DFT results

| formula | space group | system | method | mean atomic volume [Å^3/atom] | experiment |
|---|---|---|---|---|---|
| AgCu | P4/mmm | -1.5% uniaxial strain along [001] | EAM (force field) | 14.6 | - |
| nickel(II) titanate | R3c | -1% biaxial strain in the (0001) plane | rigid-ion Morse (force field) | 10.0 | unstrained NiTiO3 (R-3): volume = 10.11 Å³/atom (diffraction) |